DFT results

As measured, C (Fd-3m) has an electronic permittivity of 5.7 (diamond, square of refractive index). According to PBE+D3, carbon in No. 227 has an ε_inf of 5.83.

At the HSE06+D3 level, gadolinium calcium oxoborate in No. 8 shows an ε_inf of 2.93.

According to PBEsol, Cs2W3O9(TeO3) in P63 has an ε_inf of 4.57.

According to PBE+D3, lead monoxide in No. 129 has an ε_inf of 6.57.

At the HSE06 level, VMg2BiO6 in No. 62 shows an ε_inf of 3.55.

Measurements on CaO (Fm-3m) find an electronic permittivity of 3.28 (square of refractive index). At the HSE06 level, rock-salt CaO in Fm-3m (on the r2SCAN structure) (remark: on the structure from r²SCAN) shows an ε_inf of 3.34.

According to r2SCAN0, NaBrO3 in P213 has an ε_inf of 2.49.

When SiC (F-43m) is measured, the electronic permittivity is 6.52 (3C, index squared extrapolated to zero photon energy, refractive index extrapolation). At the r2SCAN with independent particles and HSE06's gap level, beta-carborundum (r2SCAN-optimized structure) shows an ε_inf of 6.12.

According to LDA, BaY2CuO5 in Pnma has an ε_inf of 8.13.

According to B3LYP, bismuth zinc oxyborate in No. 32 has an ε_inf of 4.00.

At the HSE06 level, Ba2EuSbO6 in Fm-3m (on the r2SCAN+D4 structure) (remark: on the structure from r²SCAN+D4) shows an ε_inf of 3.88.

At the HSE06 level, thortveitite-type manganous pyrophosphate (geometry: r2SCAN+U) (remark: on the structure from r²SCAN+U) shows an ε_inf of 2.90.

At the revPBE level, spinel disodium tungstate shows an ε_inf of 2.70.

According to PBE, FeBaF4 in No. 36 has an ε_inf of 2.75.

At the PBE+D3 level, tetragonal zinc difluoride shows an ε_inf of 2.57.

According to HSEsol, lanthanum dititanate in No. 4 has an ε_inf of 4.81.

At the revPBE+D3 level, zircon-type terbium orthophosphate shows an ε_inf of 3.30.

At the r²SCAN level, disodium ditungstate in No. 64 (r2SCAN-D4 optimized structure) shows an ε_inf of 3.12.

At the PBE level, Be3Al2Si6O18 beryl shows an ε_inf of 2.54.

At the revPBE+D3 level, CaFeSi2O6 in C2/c shows an ε_inf of 21.3.

According to r2SCAN with independent particles and HSE06's gap, Li2TiGeO5 in P4/nmm (on the r2SCAN structure) has an ε_inf of 3.35.

Experimentally, ZnSe (F-43m) has an electronic permittivity of 5.9. According to PBE0, zinc blende ZnSe in No. 216 has an ε_inf of 6.00.

Experimentally, BaF2 (Fm-3m) has an electronic permittivity of 2.157 (fluorite, 80 K). At the r²SCAN level, cubic barium difluoride in No. 225 (r2SCAN-D4 optimized structure) shows an ε_inf of 2.28.

Experimentally, RbF (Fm-3m) has an electronic permittivity of 1.96 (square of refractive index). According to r2SCANh, rock-salt RbF in Fm-3m has an ε_inf of 2.01.

When Se (P3221) is measured, the electronic permittivity is 13.3 (along c, 298 K, crystalline). According to r2SCAN+rVV10, trigonal elemental selenium in No. 154 has an ε_inf of 10.8.

As measured, BP (F-43m) has an electronic permittivity of 7.8 (300 K). According to BLYP, zinc blende boron monophosphide in No. 216 has an ε_inf of 8.81.

According to PBEsol, potassium chlorate(VII) in No. 62 has an ε_inf of 2.26.

According to r2SCAN0, GdFeO3-type barium zirconium trisulfide has an ε_inf of 6.94.

According to HSE06+D3, Ba4NaSb3O12 in No. 229 has an ε_inf of 3.79.

When LiI (Fm-3m) is measured, the electronic permittivity is 3.8. At the PBE0 level, rock salt lithium iodide shows an ε_inf of 3.85.

At the r2SCAN with independent particles and HSE06's gap level, CaTa2O6 in Pnma (on the r2SCAN structure) shows an ε_inf of 4.30.

When MnF2 (P42/mnm) is measured, the electronic permittivity is 2.25 (rutile, single crystal, along c, infrared reflectivity). At the HSE06 level, rutile manganese difluoride (geometry from r2SCAN plus rVV10 nonlocal correlation) (remark: on the structure from r²SCAN+rVV10) shows an ε_inf of 2.30.